Computed values

| Crystal | Space group | Case | Functional | Result | experiment |
|---|---|---|---|---|---|
| Bi2S3 (bismuth sulfide) | - | sheet | HSE06@PBE | E_vac − E_VBM 6.77 eV | - |
| Nb2O5 | Pbam | +1.5% biaxial strain in the (010) plane | PET-OMat-S (machine-learned potential) | volume per atom 19.2 Å^3/atom | unstrained Nb2O5 (C2/c): volume = 11.91 Å³/atom (diffraction) |
| O3-NaCoO2 | R-3m | - | GLLB-SC | calculated energy gap 2.46 eV | - |
| Hf2GeSiO8 | I-4 | +1.5% strain applied along the [100] axis | PBEsol | harmonic mean of the directional hole effective masses 1.354 m_e; energy relative to the unstrained structure 2.065 meV per atom; uniaxial tensile stress (negative in compression) 4.659 GPa | - |
| TiMoN2 | P-6m2 | - | optB88-vdW | average DOS within approximately ±0.2 eV of the Fermi level 0.461 states/eV per atom; average Fermi velocity 4.311 10⁵ m/s | - |
| Mg2GeSiN4 | Pc | uniaxial ε_[100] = +2%, ε_⊥ = 0 | LDA | electron band mass 0.31 m_e | - |
| anatase TiO2 | I41/amd | - | PBEsol | calculated lowest direct bandgap 2.384 eV | smallest direct gap = 3.5 eV (anatase) |
| Zn4CI4 | I4/mmm | - | LDA | average DOS within approximately ±0.2 eV of the Fermi level 0.301 states/eV per atom | - |